Relaxed structures from a DFT study of Rh on Sc's site in Sc2O3 (Ia-3)

They can include metastable forms and reference structures, such as a clean host or a free molecule. Learned potentials proposed many of the starting structures, and made any amorphous part.

A periodic cell (O48RhSc31, charge +1, net moment 1 μB), relaxed in DD-RSH-CAM with forces of up to 0.15 eV/Å left:
80
Lattice="0 0 -9.8336 0 9.8336 0 9.8336 0 0" pbc="T T T"
Sc 7.37 2.098 -9.816
Sc 2.46 2.816 -9.8
O 8.527 8.611 -8.995
O 3.546 1.303 -8.895
O 6.306 3.623 -8.892
O 1.381 6.238 -8.893
O 8.945 1.334 -8.572
O 5.862 6.314 -8.552
O 6.225 0.943 -8.451
O 0.941 3.554 -8.534
O 8.539 5.907 -8.457
O 3.931 8.459 -8.543
O 1.244 8.988 -8.549
O 3.621 3.973 -8.449
Sc 4.929 2.468 -7.72
Sc 0.01 7.374 -7.749
Sc 2.814 0.036 -7.37
Sc 7.74 0.01 -7.37
Sc 2.11 4.93 -7.369
Sc 7.026 4.928 -7.378
Sc 0.022 2.463 -7.025
Sc 4.903 7.377 -7.032
O 1.299 0.943 -6.284
O 8.545 3.975 -6.31
O 3.619 5.865 -6.298
O 6.211 8.893 -6.315
O 3.971 1.388 -6.213
O 5.864 3.541 -6.214
O 0.938 6.313 -6.221
O 8.891 8.454 -6.25
O 8.456 1.297 -5.885
O 1.386 3.622 -5.86
O 6.293 6.215 -5.871
O 3.522 8.549 -5.866
Sc -0.001 -0.001 -4.919
Sc 4.916 0 -4.919
Sc 2.464 2.11 -4.901
Sc 7.373 2.806 -4.927
Sc -0.001 4.916 -4.919
Sc 4.916 4.917 -4.92
Sc 2.458 7.026 -4.912
Sc 7.367 7.724 -4.937
O 6.309 1.284 -3.972
O 3.54 3.618 -3.968
O 8.446 6.211 -3.979
O 1.376 8.536 -3.954
O 0.94 1.379 -3.589
O 8.892 3.52 -3.618
O 3.966 6.292 -3.623
O 5.86 8.445 -3.626
O 8.532 8.891 -3.554
O 3.62 0.94 -3.524
O 6.212 3.967 -3.541
O 1.287 5.859 -3.529
Sc 4.928 2.455 -2.806
Sc 9.808 7.371 -2.814
Sc 2.804 4.903 -2.461
Sc 7.721 4.904 -2.469
Sc 2.091 9.824 -2.47
Sc 7.016 9.796 -2.469
Sc 9.822 2.459 -2.089
Sc 4.903 7.366 -2.118
O 1.291 3.927 -1.38
O 6.21 5.859 -1.39
O 3.605 8.889 -1.389
O 8.587 0.845 -1.29
O 5.901 1.374 -1.295
O 3.969 3.52 -1.285
O 8.891 6.279 -1.305
O 0.886 8.5 -1.266
O 8.45 3.595 -0.947
O 3.524 6.209 -0.948
O 6.286 8.529 -0.943
O 1.304 1.221 -0.844
Rh -0.001 0.001 -0.001
Sc 4.915 -0.001 -0.004
Sc 4.916 4.917 -0.002
Sc 9.831 4.916 -0.002
Sc 7.371 7.014 -0.04
Sc 2.462 7.735 -0.022

A periodic cell (O48RhSc31), relaxed in DD-RSH-CAM:
80
Lattice="0 0 -9.8336 0 9.8336 0 9.8336 0 0" pbc="T T T"
Sc 7.392 2.086 -9.831
Sc 2.448 2.803 -9.825
O 3.54 1.298 -8.896
O 6.304 3.618 -8.894
O 1.38 6.221 -8.895
O 8.477 8.558 -8.923
O 8.919 1.355 -8.561
O 6.219 0.941 -8.456
O 0.941 3.542 -8.538
O 3.62 3.973 -8.451
O 8.539 5.873 -8.456
O 5.861 6.307 -8.545
O 3.959 8.455 -8.541
O 1.274 8.919 -8.481
Sc 4.923 2.459 -7.729
Sc 0.003 7.391 -7.75
Sc 2.8 0.014 -7.385
Sc 2.105 4.924 -7.376
Sc 7.025 4.919 -7.382
Sc 7.747 9.829 -7.395
Sc 0.01 2.453 -7.033
Sc 4.911 7.378 -7.028
O 1.295 0.942 -6.293
O 8.543 3.973 -6.308
O 3.62 5.862 -6.3
O 6.213 8.892 -6.31
O 3.971 1.385 -6.213
O 5.86 3.535 -6.215
O 0.941 6.306 -6.215
O 8.891 8.452 -6.223
O 8.455 1.293 -5.875
O 1.384 3.622 -5.862
O 6.298 6.212 -5.866
O 3.525 8.544 -5.865
Sc 4.917 0 -4.92
Sc 2.458 2.106 -4.91
Sc 7.377 2.808 -4.924
Sc 4.917 4.917 -4.92
Sc 9.832 4.917 -4.918
Sc 2.454 7.026 -4.914
Sc 7.372 7.727 -4.927
Sc 9.832 9.832 -4.918
O 6.306 1.289 -3.974
O 3.536 3.622 -3.974
O 8.446 6.212 -3.977
O 1.378 8.539 -3.962
O 0.939 1.381 -3.615
O 8.89 3.526 -3.622
O 3.97 6.297 -3.623
O 5.858 8.448 -3.625
O 3.62 0.942 -3.53
O 6.21 3.97 -3.538
O 1.289 5.862 -3.529
O 8.534 8.891 -3.543
Sc 4.921 2.453 -2.809
Sc 9.819 7.381 -2.806
Sc 2.805 4.911 -2.458
Sc 7.726 4.909 -2.464
Sc 7.03 9.819 -2.452
Sc 2.085 0.005 -2.446
Sc 9.828 2.443 -2.088
Sc 4.909 7.374 -2.109
O 8.559 0.912 -1.357
O 1.292 3.961 -1.381
O 6.209 5.859 -1.389
O 3.611 8.892 -1.385
O 5.873 1.378 -1.295
O 3.971 3.528 -1.292
O 8.891 6.29 -1.3
O 0.912 8.48 -1.278
O 1.353 1.273 -0.916
O 8.45 3.613 -0.945
O 3.526 6.213 -0.945
O 6.292 8.535 -0.943
Rh -0.001 0 0.001
Sc 4.915 -0.001 -0.004
Sc 4.917 4.917 -0.001
Sc 9.831 4.915 -0.001
Sc 7.382 7.027 -0.016
Sc 2.442 7.748 -0.008

A periodic cell (O48RhSc31, charge -1, net moment 1 μB), relaxed in DD-RSH-CAM:
80
Lattice="0 0 -9.8336 0 9.8336 0 9.8336 0 0" pbc="T T T"
Sc 7.378 2.111 -9.822
O 3.524 1.292 -8.896
O 6.28 3.628 -8.895
O 1.383 6.198 -8.902
O 8.424 8.556 -8.867
O 6.168 0.931 -8.454
O 0.945 3.532 -8.543
O 3.616 3.969 -8.46
O 8.537 5.86 -8.462
O 5.864 6.303 -8.548
O 3.987 8.453 -8.543
O 1.31 8.861 -8.466
O 8.72 1.56 -8.425
Sc 0 7.407 -7.758
Sc 4.907 2.453 -7.735
Sc 7.733 0.038 -7.393
Sc 2.098 4.915 -7.389
Sc 7.021 4.914 -7.386
Sc 2.794 9.83 -7.402
Sc 9.814 2.464 -7.021
Sc 4.922 7.383 -7.033
O 1.29 0.943 -6.313
O 8.53 3.989 -6.288
O 3.625 5.854 -6.314
O 6.214 8.896 -6.302
O 3.967 1.381 -6.217
O 5.856 3.531 -6.216
O 0.938 6.301 -6.23
O 8.891 8.458 -6.221
O 1.388 3.628 -5.859
O 6.299 6.212 -5.868
O 3.538 8.535 -5.875
O 8.455 1.296 -5.808
Sc 2.449 2.095 -4.92
Sc 7.378 2.81 -4.91
Sc -0.001 4.913 -4.925
Sc 4.917 4.914 -4.925
Sc 2.455 7.016 -4.939
Sc 7.383 7.733 -4.928
Sc 0 9.83 -4.924
Sc 4.916 9.83 -4.925
O 6.294 1.292 -3.975
O 3.535 3.615 -3.981
O 8.444 6.198 -3.991
O 1.378 8.53 -4.041
O 0.941 1.369 -3.629
O 8.894 3.526 -3.619
O 1.302 5.838 -3.561
O 3.976 6.295 -3.632
O 5.865 8.446 -3.632
O 3.619 0.931 -3.547
O 6.207 3.972 -3.535
O 8.543 8.884 -3.535
Sc 4.91 2.442 -2.814
Sc 0.018 7.363 -2.828
Sc 2.809 4.912 -2.463
Sc 7.733 4.911 -2.461
Sc 2.1 9.789 -2.455
Sc 7.038 9.83 -2.447
Sc -0.001 2.42 -2.091
Sc 4.926 7.374 -2.114
O 8.523 0.966 -1.383
O 1.294 3.967 -1.385
O 6.216 5.857 -1.389
O 1.114 8.265 -1.424
O 3.664 8.896 -1.395
O 5.846 1.374 -1.304
O 3.969 3.525 -1.3
O 8.888 6.294 -1.306
O 1.409 1.27 -0.981
O 3.553 6.198 -0.954
O 6.309 8.534 -0.952
O 8.45 3.629 -0.947
Sc 2.44 2.788 -0.006
Sc 4.917 4.914 -0.007
Sc 9.832 4.913 -0.007
Sc 7.392 7.038 -0.01
Sc 2.455 7.716 -0.026
Rh -0.001 9.83 -0.008
Sc 4.915 9.83 -0.008

A periodic cell (O48RhSc31, charge -2, net moment 2 μB), relaxed in DD-RSH-CAM:
80
Lattice="0 0 -9.8336 0 9.8336 0 9.8336 0 0" pbc="T T T"
Sc 7.386 7.031 -9.823
Sc 2.444 7.723 -9.817
O 3.522 1.296 -8.892
O 6.283 3.621 -8.909
O 1.381 6.171 -8.908
O 8.278 8.439 -8.719
O 6.172 0.937 -8.466
O 0.954 3.521 -8.549
O 3.63 3.977 -8.457
O 8.535 5.802 -8.465
O 5.856 6.28 -8.539
O 4.036 8.459 -8.542
O 8.715 1.558 -8.448
O 1.399 8.713 -8.287
Sc 4.914 2.448 -7.746
Sc 9.812 7.395 -7.731
Sc 7.724 0.029 -7.402
Sc 2.1 4.912 -7.396
Sc 7.023 4.897 -7.395
Sc 2.806 9.814 -7.391
Sc 9.815 2.453 -7.041
Sc 4.939 7.386 -7.029
O 1.297 0.953 -6.323
O 8.534 3.983 -6.287
O 3.628 5.857 -6.314
O 6.217 8.9 -6.291
O 3.979 1.388 -6.216
O 5.858 3.53 -6.217
O 0.936 6.281 -6.223
O 8.9 8.457 -6.179
O 1.388 3.629 -5.867
O 6.309 6.211 -5.866
O 3.558 8.533 -5.861
O 8.46 1.303 -5.81
Sc 0.003 0.001 -4.927
Sc 4.921 0.003 -4.927
Sc 2.45 2.099 -4.932
Sc 7.387 2.815 -4.907
Sc 0.004 4.918 -4.924
Sc 4.922 4.919 -4.926
Sc 2.451 7.023 -4.948
Sc 7.389 7.74 -4.918
O 6.282 1.306 -3.99
O 3.532 3.628 -3.988
O 8.45 6.209 -3.988
O 1.38 8.534 -4.041
O 0.938 1.379 -3.674
O 3.623 0.935 -3.564
O 8.902 3.554 -3.629
O 1.308 5.855 -3.564
O 3.979 6.307 -3.634
O 5.859 8.45 -3.636
O 6.212 3.979 -3.536
O 8.543 8.886 -3.528
Sc 4.899 2.45 -2.822
Sc 0.022 7.383 -2.814
Sc 7.033 0.021 -2.461
Sc 2.816 4.937 -2.457
Sc 7.741 4.927 -2.457
Sc 2.116 9.812 -2.449
Sc 0.03 2.443 -2.121
Sc 4.928 7.388 -2.106
O 8.44 1.125 -1.567
O 1.303 4.035 -1.385
O 6.21 5.857 -1.395
O 1.126 8.278 -1.407
O 3.667 8.898 -1.388
O 5.805 1.379 -1.31
O 3.986 3.557 -1.312
O 8.887 6.316 -1.303
O 1.56 1.397 -1.131
O 6.317 8.541 -0.959
O 8.458 3.666 -0.946
O 3.556 6.216 -0.944
Rh 0.001 -0.001 -0.011
Sc 4.919 0.002 -0.011
Sc 7.397 2.114 -0.034
Sc 2.454 2.805 -0.031
Sc 0.002 4.918 -0.009
Sc 4.92 4.919 -0.008

A periodic cell (O48RhSc31, charge -3, net moment 1 μB), relaxed in DD-RSH-CAM:
80
Lattice="0 0 -9.8336 0 9.8336 0 9.8336 0 0" pbc="T T T"
Sc 0.011 4.906 -9.829
Sc 2.407 7.758 -9.806
Sc 4.905 9.831 -9.827
O 3.515 1.301 -8.876
O 6.297 3.605 -8.925
O 1.387 6.174 -8.903
O 8.221 8.402 -8.64
O 0.98 3.523 -8.535
O 8.545 5.798 -8.477
O 5.858 6.267 -8.538
O 4.023 8.46 -8.529
O 6.156 0.93 -8.44
O 8.683 1.646 -8.382
O 3.65 3.991 -8.45
O 1.403 8.7 -8.254
Sc 4.926 2.446 -7.747
Sc 9.83 7.399 -7.713
Sc 7.73 0.078 -7.387
Sc 2.119 4.92 -7.395
Sc 7.037 4.893 -7.414
Sc 2.806 9.809 -7.378
Sc 9.827 2.48 -7.019
Sc 4.957 7.392 -7.037
O 1.311 0.971 -6.329
O 8.543 4.006 -6.27
O 3.641 5.868 -6.311
O 6.23 8.911 -6.278
O 3.998 1.388 -6.209
O 5.876 3.529 -6.219
O 0.949 6.294 -6.22
O 8.922 8.473 -6.181
O 1.414 3.655 -5.853
O 6.315 6.21 -5.873
O 8.478 1.316 -5.785
O 3.573 8.531 -5.848
Sc 0.016 0.011 -4.927
Sc 4.943 0.008 -4.907
Sc 2.476 2.108 -4.941
Sc 7.402 2.813 -4.885
Sc 0.014 4.948 -4.913
Sc 4.934 4.918 -4.929
Sc 2.451 7.033 -4.933
Sc 7.402 7.748 -4.93
O 6.285 1.309 -3.996
O 3.554 3.627 -3.981
O 8.449 6.223 -3.981
O 1.38 8.543 -4.031
O 0.971 1.403 -3.7
O 3.639 0.937 -3.559
O 8.932 3.584 -3.634
O 3.982 6.303 -3.642
O 5.871 8.435 -3.616
O 8.541 8.892 -3.594
O 6.226 3.975 -3.539
O 1.315 5.873 -3.55
Sc 4.927 2.429 -2.816
Sc 9.818 7.435 -2.772
Sc 2.83 4.948 -2.453
Sc 7.76 4.911 -2.453
Sc 2.109 0.006 -2.432
Sc 7.069 9.767 -2.389
Sc 0.102 2.485 -2.152
Sc 4.891 7.386 -2.09
O 8.493 1.208 -1.743
O 1.336 4.069 -1.368
O 6.221 5.843 -1.408
O 1.094 8.353 -1.389
O 3.628 8.911 -1.378
O 5.831 1.341 -1.305
O 4.01 3.558 -1.313
O 8.917 6.247 -1.316
O 1.606 1.45 -1.162
O 8.485 3.652 -0.939
O 3.549 6.223 -0.937
O 6.171 8.474 -0.909
Rh 8.934 9.437 -0.445
Sc 7.449 2.07 -0.059
Sc 7.407 7.039 -0.054
Sc 2.474 2.812 -0.029
Sc 4.939 4.918 -0.007

A periodic cell (O48RhSc31, charge -4), relaxed in DD-RSH-CAM with forces of up to 0.11 eV/Å left:
80
Lattice="0 0 -9.8336 0 9.8336 0 9.8336 0 0" pbc="T T T"
Sc 0.001 4.896 -9.815
Sc 4.958 4.919 -9.83
Sc 2.429 7.74 -9.787
Sc 4.912 9.828 -9.817
O 3.507 1.302 -8.86
O 6.284 3.614 -8.903
O 1.395 6.16 -8.884
O 8.309 8.383 -8.661
O 0.988 3.519 -8.524
O 8.553 5.788 -8.459
O 5.86 6.276 -8.52
O 4.041 8.461 -8.504
O 6.125 0.941 -8.395
O 8.679 1.69 -8.361
O 3.646 3.996 -8.443
O 1.434 8.685 -8.232
Sc 4.926 2.453 -7.732
Sc 0.019 7.397 -7.717
Sc 7.747 0.076 -7.461
Sc 2.117 4.911 -7.38
Sc 7.038 4.892 -7.414
Sc 2.812 9.803 -7.367
Sc 9.821 2.484 -7
Sc 4.955 7.383 -7.015
O 1.31 0.968 -6.323
O 8.543 4.014 -6.255
O 3.639 5.853 -6.297
O 6.235 8.895 -6.284
O 3.994 1.386 -6.196
O 5.869 3.532 -6.205
O 0.956 6.287 -6.2
O 8.927 8.463 -6.187
O 6.318 6.202 -5.857
O 8.477 1.315 -5.784
O 1.413 3.649 -5.836
O 3.571 8.526 -5.826
Sc 0.002 0.003 -4.927
Sc 4.954 0.002 -4.898
Sc 2.473 2.091 -4.925
Sc 7.399 2.806 -4.879
Sc 4.937 4.915 -4.916
Sc 0.009 4.954 -4.895
Sc 2.442 7.029 -4.915
Sc 7.405 7.755 -4.93
O 6.263 1.322 -4.016
O 3.551 3.616 -3.976
O 8.447 6.226 -3.966
O 1.37 8.543 -4.026
O 0.97 1.394 -3.697
O 3.634 0.921 -3.555
O 8.936 3.587 -3.628
O 3.971 6.289 -3.634
O 5.865 8.422 -3.607
O 8.533 8.894 -3.612
O 6.229 3.97 -3.527
O 1.316 5.855 -3.543
Sc 4.92 2.412 -2.814
Sc 9.795 7.464 -2.73
Sc 2.828 4.939 -2.444
Sc 7.765 4.908 -2.438
Sc 2.104 9.814 -2.409
Sc 7.077 9.733 -2.33
Sc 0.11 2.476 -2.148
Sc 4.876 7.382 -2.084
O 8.471 1.256 -1.829
O 1.339 4.075 -1.353
O 6.226 5.83 -1.407
O 1.179 8.243 -1.399
O 3.629 8.92 -1.363
O 5.789 1.338 -1.301
O 4.017 3.561 -1.303
O 8.917 6.246 -1.301
O 1.635 1.456 -1.17
O 8.496 3.657 -0.934
O 3.559 6.209 -0.929
O 6.09 8.415 -0.872
Rh 8.728 9.604 -0.411
Sc 7.446 2.037 -0.074
Sc 7.424 7.082 -0.068
Sc 2.479 2.812 -0.025

A periodic cell (O48RhSc31, charge +4, net moment 4 μB), relaxed in DD-RSH-CAM with forces of up to 0.17 eV/Å left:
80
Lattice="0 0 -9.8336 0 9.8336 0 9.8336 0 0" pbc="T T T"
Sc 2.491 2.85 -9.772
Sc 4.903 4.914 -9.828
O 8.571 8.632 -9.071
O 3.553 1.313 -8.9
O 6.316 3.6 -8.921
O 1.379 6.275 -8.886
O 9.068 1.262 -8.64
O 3.873 8.469 -8.555
O 1.184 9.079 -8.57
O 6.261 0.933 -8.454
O 0.943 3.57 -8.527
O 8.547 5.912 -8.478
O 5.876 6.302 -8.464
O 3.623 3.979 -8.438
Sc 4.936 2.471 -7.716
Sc 0 7.319 -7.708
Sc 7.079 4.838 -7.46
Sc 2.127 4.944 -7.359
Sc 2.817 0.094 -7.35
Sc 7.713 9.821 -7.341
Sc 4.789 7.447 -7.115
Sc 0.063 2.499 -6.999
O 1.304 0.958 -6.277
O 8.561 3.965 -6.322
O 3.679 5.892 -6.296
O 8.903 8.477 -6.26
O 6.204 8.792 -6.332
O 3.979 1.395 -6.214
O 5.871 3.558 -6.229
O 0.958 6.317 -6.213
O 8.449 1.292 -5.935
O 1.396 3.632 -5.856
O 3.494 8.576 -5.883
O 6.486 6.136 -5.802
Sc 0.019 0.02 -4.921
Sc 2.467 2.116 -4.893
Sc 7.36 2.803 -4.941
Sc 4.84 4.84 -4.889
Sc 0 4.921 -4.923
Sc 2.466 7.037 -4.895
Sc 7.424 7.813 -4.891
Sc 4.904 9.832 -4.915
O 6.306 1.275 -3.979
O 3.528 3.61 -3.955
O 8.406 6.224 -4.007
O 1.381 8.537 -3.909
O 0.95 1.385 -3.565
O 8.882 3.531 -3.625
O 6.196 3.966 -3.553
O 3.962 6.273 -3.621
O 5.862 8.453 -3.622
O 8.541 8.921 -3.551
O 3.622 0.931 -3.527
O 1.268 5.866 -3.52
Sc 4.928 2.454 -2.796
Sc 9.776 7.344 -2.838
Sc 2.12 0 -2.514
Sc 7.694 4.9 -2.477
Sc 6.985 9.779 -2.474
Sc 2.792 4.904 -2.449
Sc 9.822 2.517 -2.132
Sc 4.901 7.35 -2.124
O 1.292 3.902 -1.377
O 6.203 5.853 -1.358
O 3.562 8.88 -1.39
O 8.631 0.763 -1.268
O 5.918 1.37 -1.3
O 3.975 3.53 -1.275
O 8.885 6.274 -1.322
O 0.76 8.564 -1.206
O 8.448 3.564 -0.956
O 3.517 6.217 -0.934
O 6.261 8.523 -0.928
O 1.256 1.188 -0.746
Sc 7.349 6.996 -0.056
Rh 0 0.002 -0.001
Sc 4.906 0.01 -0.02
Sc 7.333 2.1 -0.011
Sc 0.003 4.918 -0.014
Sc 2.476 7.713 -0.033

A periodic cell (O48RhSc31, charge +4, net moment 4 μB), relaxed in HSE06:
80
Lattice="0 0 -9.8336 0 9.8336 0 9.8336 0 0" pbc="T T T"
Sc 2.49 2.849 -9.774
Sc 4.904 4.912 -9.829
O 8.552 8.628 -9.061
O 3.545 1.307 -8.908
O 6.319 3.606 -8.917
O 1.385 6.267 -8.887
O 9.056 1.283 -8.636
O 3.882 8.462 -8.558
O 1.19 9.067 -8.552
O 0.937 3.562 -8.532
O 8.551 5.906 -8.471
O 5.875 6.308 -8.468
O 6.255 0.934 -8.449
O 3.627 3.982 -8.435
Sc 4.932 2.47 -7.716
Sc 0.003 7.321 -7.709
Sc 2.819 0.09 -7.351
Sc 7.076 4.849 -7.441
Sc 2.128 4.937 -7.361
Sc 7.715 9.823 -7.345
Sc 4.803 7.445 -7.106
Sc 0.062 2.495 -7
O 1.299 0.948 -6.285
O 8.564 3.965 -6.327
O 3.681 5.888 -6.302
O 8.903 8.47 -6.258
O 6.2 8.809 -6.336
O 3.981 1.397 -6.209
O 5.871 3.545 -6.223
O 0.959 6.321 -6.211
O 8.442 1.289 -5.931
O 1.4 3.634 -5.854
O 3.489 8.577 -5.877
O 6.476 6.138 -5.791
Sc 0.012 0.019 -4.922
Sc 4.901 0 -4.91
Sc 2.468 2.117 -4.899
Sc 7.363 2.801 -4.936
Sc 0.002 4.916 -4.925
Sc 4.854 4.85 -4.893
Sc 2.468 7.036 -4.892
Sc 7.409 7.81 -4.901
O 6.31 1.273 -3.983
O 3.523 3.613 -3.958
O 8.389 6.213 -4.018
O 1.383 8.541 -3.918
O 0.949 1.388 -3.572
O 8.888 3.525 -3.627
O 3.966 6.281 -3.623
O 5.856 8.448 -3.623
O 3.622 0.933 -3.522
O 6.195 3.967 -3.544
O 1.26 5.863 -3.516
O 8.543 8.918 -3.543
Sc 4.93 2.457 -2.798
Sc 9.778 7.348 -2.839
Sc 2.794 4.906 -2.453
Sc 7.695 4.893 -2.474
Sc 2.12 9.832 -2.512
Sc 6.986 9.784 -2.479
Sc 9.82 2.513 -2.133
Sc 4.898 7.352 -2.12
O 1.291 3.907 -1.386
O 6.202 5.852 -1.363
O 3.57 8.885 -1.394
O 8.628 0.774 -1.288
O 5.912 1.377 -1.296
O 3.977 3.525 -1.274
O 8.886 6.283 -1.321
O 0.77 8.543 -1.211
O 8.445 3.573 -0.951
O 3.513 6.212 -0.931
O 6.273 8.528 -0.927
O 1.279 1.194 -0.761
Sc 7.35 6.997 -0.051
Rh 0.002 0.005 -0.001
Sc 4.908 0.01 -0.02
Sc 7.334 2.105 -0.01
Sc 0.007 4.919 -0.015
Sc 2.477 7.711 -0.035

A periodic cell (O48RhSc31, charge +4, net moment 4 μB), relaxed in DD-RSH-CAM with forces of up to 0.15 eV/Å left:
80
Lattice="0 0 -9.8336 0 9.8336 0 9.8336 0 0" pbc="T T T"
Sc 7.328 2.121 -9.824
Sc 2.467 2.85 -9.778
Sc 2.502 7.715 -9.832
O 8.554 8.648 -9.08
O 3.54 1.296 -8.916
O 1.379 6.272 -8.882
O 6.32 3.631 -8.792
O 9.057 1.268 -8.63
O 5.867 6.34 -8.575
O 1.2 9.068 -8.559
O 6.252 0.934 -8.471
O 0.917 3.572 -8.523
O 3.61 3.975 -8.45
O 8.55 5.962 -8.472
O 3.9 8.455 -8.539
Sc 4.881 2.417 -7.808
Sc 0.025 7.361 -7.711
Sc 7.108 5.043 -7.451
Sc 2.109 4.938 -7.352
Sc 2.824 0.058 -7.345
Sc 7.698 9.828 -7.319
Sc 0.045 2.486 -6.996
Sc 4.88 7.369 -7.036
O 1.308 0.949 -6.274
O 8.456 3.958 -6.301
O 3.609 5.871 -6.275
O 8.875 8.455 -6.272
O 6.202 8.871 -6.316
O 3.994 1.425 -6.22
O 0.925 6.32 -6.214
O 5.754 3.347 -6.12
O 8.461 1.287 -5.912
O 1.35 3.63 -5.855
O 6.284 6.15 -5.895
O 3.504 8.568 -5.866
Sc 2.46 2.136 -4.896
Sc 9.819 4.931 -4.913
Sc 2.443 7.04 -4.9
Sc 7.349 7.704 -4.942
Sc 0.001 9.831 -4.917
Sc 4.908 9.829 -4.92
Sc 7.435 2.76 -4.846
Sc 4.879 4.985 -4.844
O 6.308 1.273 -3.968
O 3.54 3.632 -3.965
O 8.425 6.208 -3.98
O 1.367 8.541 -3.901
O 0.941 1.386 -3.563
O 8.902 3.518 -3.606
O 6.218 3.962 -3.55
O 3.945 6.306 -3.606
O 5.845 8.435 -3.632
O 8.514 8.89 -3.571
O 3.617 0.953 -3.531
O 1.265 5.858 -3.527
Sc 9.759 7.34 -2.852
Sc 4.93 2.475 -2.797
Sc 2.123 0.016 -2.516
Sc 2.788 4.902 -2.457
Sc 7.704 4.899 -2.468
Sc 6.986 9.771 -2.5
Sc 9.829 2.502 -2.104
Sc 4.884 7.365 -2.116
O 1.29 3.916 -1.372
O 6.202 5.855 -1.395
O 3.555 8.884 -1.382
O 8.623 0.774 -1.27
O 5.923 1.386 -1.292
O 3.968 3.527 -1.273
O 8.888 6.282 -1.312
O 0.736 8.574 -1.194
O 6.264 8.533 -0.955
O 8.441 3.575 -0.933
O 3.514 6.213 -0.933
O 1.26 1.21 -0.766
Sc 7.334 7.017 -0.093
Rh 9.821 -0.001 -0.007
Sc 0.011 4.927 -0.013
Sc 4.901 4.93 -0.001
Sc 4.912 9.822 -0.017

A periodic cell (O48RhSc31, charge -1, atomic moments summing to 1 μB), relaxed in r2SCAN:
80
Lattice="0 0 -9.8336 0 9.8336 0 9.8336 0 0" pbc="T T T"
Sc 2.441 7.739 -9.795
O 3.516 1.284 -8.895
O 6.3 3.623 -8.907
O 1.39 6.17 -8.906
O 8.44 8.531 -8.872
O 8.858 1.417 -8.567
O 6.203 0.936 -8.453
O 0.934 3.517 -8.546
O 8.534 5.843 -8.451
O 5.855 6.305 -8.548
O 4.024 8.446 -8.544
O 3.625 3.971 -8.442
O 1.387 8.739 -8.273
Sc 4.918 2.45 -7.736
Sc 0.006 7.374 -7.724
Sc 7.742 0.001 -7.407
Sc 2.103 4.909 -7.381
Sc 7.021 4.91 -7.392
Sc 2.811 9.819 -7.371
Sc 9.829 2.44 -7.045
Sc 4.922 7.378 -7.025
O 1.286 0.942 -6.308
O 8.54 3.972 -6.318
O 3.625 5.852 -6.313
O 6.208 8.899 -6.319
O 3.981 1.402 -6.199
O 5.85 3.525 -6.211
O 0.934 6.291 -6.202
O 8.889 8.438 -6.201
O 8.438 1.289 -5.859
O 1.384 3.622 -5.861
O 6.308 6.199 -5.86
O 3.535 8.537 -5.842
Sc 2.448 2.102 -4.917
Sc 7.371 2.806 -4.919
Sc 4.908 4.917 -4.919
Sc 9.827 4.917 -4.92
Sc 2.447 7.024 -4.922
Sc 7.37 7.73 -4.924
Sc 4.91 9.832 -4.92
Sc 9.827 9.832 -4.921
O 6.284 1.295 -3.998
O 3.51 3.632 -3.981
O 8.433 6.209 -3.982
O 1.38 8.542 -3.982
O 0.929 1.395 -3.639
O 8.884 3.542 -3.639
O 3.968 6.309 -3.628
O 5.836 8.43 -3.642
O 3.611 0.932 -3.523
O 6.196 3.978 -3.528
O 1.279 5.861 -3.521
O 8.531 8.891 -3.533
Sc 4.895 2.454 -2.816
Sc 9.821 7.392 -2.797
Sc 7.007 0.011 -2.469
Sc 2.799 4.924 -2.45
Sc 7.716 4.925 -2.46
Sc 2.075 9.831 -2.435
Sc 9.813 2.46 -2.117
Sc 4.901 7.382 -2.104
O 8.427 1.098 -1.571
O 1.287 3.99 -1.389
O 6.194 5.861 -1.398
O 3.615 8.896 -1.387
O 5.793 1.386 -1.298
O 3.963 3.529 -1.292
O 8.884 6.316 -1.294
O 0.959 8.415 -1.274
O 1.38 1.303 -0.969
O 8.427 3.664 -0.933
O 3.518 6.211 -0.933
O 6.304 8.546 -0.946
Sc 4.911 0 -0.004
Rh 9.827 0.001 -0.003
Sc 7.377 2.094 -0.044
Sc 2.436 2.792 -0.001
Sc 4.909 4.917 -0.004
Sc 9.826 4.915 -0.004
Sc 7.384 7.04 -0.005
